Simulation summary

| Compound | Symmetry | Case | Functional | Remark | Result | experiment |
|---|---|---|---|---|---|---|
| lutetium orthotantalate (LuTaO₄) | Pc | - | GGA-PBEsol | - | structural energy difference relative to the P2/c form 32.26 meV/atom | - |
| WCrO₆ | - | two-dimensional structure, at the lattice parameters of WMoO₆ | GGA-PBE | doubtful | E_vac − E_VBM 7.65 eV | - |
| Ba2TiMoO6 | Fm-3m | - | LDA | doubtful: it includes the strain energy of another functional's geometry | formation energy from the elements -3.17 eV atom⁻¹ | - |
| MoReS4 | P-3m1 | at 4 GPa | GGA-PBE | - | N(E) within ~0.4 eV of E_F 0.424 states/eV per atom | - |
| ZnCl2 | Pna21 | - | PBE+D3(BJ) | - | volume 24.6 Å³ per atom | ZnCl2 (P21/c): volume = 25.33 Å³/atom (diffraction) |
| ScNbO4 | Cmmm | +2.4% shear strain between [100] and [001] | AM05 | - | calculated electronic band gap 1.95 eV | unstrained ScNbO4 (monoclinic wolframite-type, P2/c): band gap = 4.8 eV (powder, UV-vis diffuse reflectance) |
| Ti₃SiO₈ | C2/m | ε_biax = -0.8% in the (001) plane | GGA-PBE | - | longest Ti–neighbour distance in the first coordination sphere 2.006 Å; relative change in the (001) interplanar spacing 0.897 % | - |
| KP₂ | Fd-3m | - | SevenNet-0 (machine-learned potential) | - | formation energy from the elements 0.05 eV atom⁻¹ | - |
| AlNbO4 | Cmmm | +0.8% biaxial strain in the (010) plane | GGA-PBE | - | calculated minimum direct band gap 1.445 eV | - |
| beta-H₂CdO₂ | - | ε_biax = -2.4% in the (0001) plane | PET-OMAD-S+D3(BJ) (machine-learned potential) | - | strain-induced change in total energy 4.868 meV/atom; average of the two in-plane principal stresses (tension taken as positive) -3.502 GPa | - |
| Ag₁₂Sn₃Sb | Pmm2 | +1.6% [001] uniaxial strain | PET-OMat-S (machine-learned potential) | - | strain-induced change in total energy 0.731 meV/atom; σ_uniaxial (tensile > 0) 0.702 GPa | - |
| Mo₂Re₂ZnAl | Cm | ε_biax = +1.2% in the (100) plane | GGA-PBEsol | - | lattice parameter along the a axis 9.361 Å; b-axis length 3.163 Å; c-axis lattice parameter 6.349 Å; volumetric mass density 12.34 g/cc; average nearest-neighbor distance 2.633 Å; shortest Zn nearest-neighbour distance 2.695 Å | - |